Calculated properties

compound  symmetry  system  functional  remark  result  experiment
Rb₂Hf₅TaN₉  Cm, no. 8  (001) slab  r2SCAN  may be polar  E_surf 0.4 J/m²  -
BiCu₆Mg₄SbO₁₂  P-31m, no. 162  -  the study of doping limits (r2SCAN+rVV10, against HSE06's band edges)  -  p-type Fermi level limit above Ev -0.11 eV  -
V₁₄Mo₁₄PoO₇₆  R3, no. 146  -  HSE06  -  computed band gap 1.1 eV  -
copper(II) telluride (CuTe)  P3m1, no. 156  -  r2SCAN+rVV10  -  formation energy from the elements 0.0 eV atom⁻¹  CuTe (Pmmn): formation enthalpy -23.6 kJ/mol (powder, 298 K, emf)